First-principles data

Q: What does SevenNet-0 (machine-learned potential) give for rhombohedral LiMg5O3F5 (R3m, no. 160)?
A: The volume is 11.3 Å³ per atom.

Task: estimate the PBEsol result for LaScB4C4 (P4/m) (on the lattice of LaYB4C4).
Answer: density of states within about 0.2 eV of the Fermi level 0.208 states/eV per atom

Task: estimate the r2SCAN result for tetragonal Sr2NbPbO6 (P4/mmm, no. 123).
Answer: formation energy -2.56 eV per atom

Task: estimate the r2SCAN result for trigonal cadmium metaarsenate (CdAs2O6) (P-31m, no. 162) (+3% equibiaxial strain in (0001)).
Answer: calculated smallest direct gap 2.338 eV

Task: estimate the PBEsol result for wurtzite indium(III) arsenide (remark: without LO-TO splitting).
Answer: highest zone-center phonon frequency 211 cm⁻¹
When InAs (P63mc) is measured, the highest zone-centre phonon is 217.2 cm⁻¹ (nanostructure, 78 K, Raman scattering).

Q: What does EAM (force field) give for L12 Au3Ni (Pm-3m, no. 221) (remark: without LO-TO splitting)?
A: The highest zone-center phonon frequency is 156 cm⁻¹.

Q: What does GW (G0W0 from PBE) give for AsSbSeTe2 (R3m) (remark: doubtful: the step to a band edge, which was taken from another method's bands, may not hold here)?
A: The calculated band gap is 0.27 eV.

Task: estimate the PBEsol result for cubic CaPb2TeO6 (Fm-3m, no. 225).
Answer: formation energy -1.64 eV per atom